Task: estimate the HISS result for the (11-20) surface of BaFeTeO6 (P312) (7.6 Å film).
Answer: max. atomic spin moment m_s 4.175 Bohr magnetons

Q: What does r2SCAN meta-GGA give for Bi_Ag in delafossite AgInO2 (1 of 7 replaced) (remark: doubtful: differences from other cells or methods may come from unequal k-meshes, smearings or other settings)?
A: The max. atomic spin moment m_s is 0.277 Bohr magnetons.

Q: What does r2SCAN meta-GGA give for Te_Br in RbCaBrI2 (No. 11) (1 of 6 replaced) (remark: doubtful: the result may have an error that comes from the set-up or the analysis)?
A: The max. atomic spin moment m_s is 0.609 Bohr magnetons.

Task: estimate the SOGGA result for a two-dimensional structure of CrGaSe3 (No. 36) (number of layers: 2).
Answer: max. atomic spin moment m_s 2.961 Bohr magnetons

Q: What does r2SCAN meta-GGA give for K2NiBr5 (I4mm)?
A: The max. atomic spin moment m_s is 0.926 Bohr magnetons.

Q: What does HSE06 hybrid DFT give for DyCuOSe (P4/nmm) (remark: not the ground state)?
A: The max. atomic spin moment m_s is 4.932 Bohr magnetons.

Q: What does r2SCAN meta-GGA give for Hf_V in trirutile Ta2VO6 (1 of 4 replaced) (remark: not the ground state)?
A: The max. atomic spin moment m_s is 2.215 Bohr magnetons.

Task: estimate the TASK result for MgVO3 (No. 63).
Answer: max. atomic spin moment m_s 1.137 Bohr magnetons

Task: estimate the HISS result for SmSeO3Cl (Pnma).
Answer: max. atomic spin moment m_s 4.864 Bohr magnetons

Task: estimate the r2SCAN meta-GGA result for Sr2CuF6 (Cmce).
Answer: max. atomic spin moment m_s 0.771 Bohr magnetons

Q: What does optPBE-vdW give for MgSc2VO6 (No. 1)?
A: The max. atomic spin moment m_s is 0.916 Bohr magnetons.

Q: What does r2SCAN+rVV10 give for Rb2IrO2F4 (No. 12)?
A: The max. atomic spin moment m_s is 0.358 Bohr magnetons.

Task: estimate the DFT-LDA result for MoO2 (No. 225).
Answer: max. atomic spin moment m_s 0.000 Bohr magnetons

Q: What does DFT (PBEsol) give for the (1 1 0) surface of MgMnAu2 (No. 225) (d_slab = 4.5 Å) (remark: doubtful: the result may have an error that comes from the set-up or the analysis)?
A: The max. atomic spin moment m_s is 4.013 Bohr magnetons.

Task: estimate the HSE06 hybrid DFT result for the (0 0 1) surface of AmI2 (No. 14) (d_slab = 15.2 Å).
Answer: max. atomic spin moment m_s 6.731 Bohr magnetons

Q: What does DD-r2SCANH give for Mo_Ti in beta-Al2TiO5 (No. 63) (1 of 6 replaced) (remark: doubtful: differences from other cells or methods may come from unequal k-meshes, smearings or other settings)?
A: The max. atomic spin moment m_s is 1.197 Bohr magnetons.

Task: estimate the HSE06 hybrid DFT result for the (0 1 0) surface of Li2NiO3 (No. 12) (d_slab = 8.4 Å).
Answer: max. atomic spin moment m_s 1.028 Bohr magnetons

Task: estimate the HSE12s result for Zr3US4Se4 (No. 6).
Answer: max. atomic spin moment m_s 1.862 Bohr magnetons

Q: What does r2SCAN meta-GGA give for Cs2VF4 (No. 139) (remark: not the ground state)?
A: The max. atomic spin moment m_s is 2.418 Bohr magnetons.

Task: estimate the LDA+U result for the (0 1 0) surface of Ca2VO4 (No. 55) (d_slab = 4.6 Å).
Answer: max. atomic spin moment m_s 1.036 Bohr magnetons

When Cu4O3 (I41/amd) is measured, the ordered moment is 0.46 μB (for Cu, on Cu²⁺, the only magnetic site, by neutron diffraction, on a natural single crystal).
Task: estimate the HSE06 hybrid DFT result for paramelaconite (Cu4O3).
Answer: max. atomic spin moment m_s 0.693 Bohr magnetons

Task: estimate the r2SCAN meta-GGA result for Ta_Cu in 2H delafossite CuAlO2 (Ta doping level: 12.5%) (remark: doubtful: differences from other cells or methods may come from unequal k-meshes, smearings or other settings).
Answer: max. atomic spin moment m_s 0.581 Bohr magnetons

Q: What does r2SCAN-L give for Mn_Ta in trirutile-type NiTa2O6 (1 of 8 replaced)?
A: The max. atomic spin moment m_s is 2.714 Bohr magnetons.

Task: estimate the DFT-LDA result for CsCrTe2 (No. 166).
Answer: max. atomic spin moment m_s 3.622 Bohr magnetons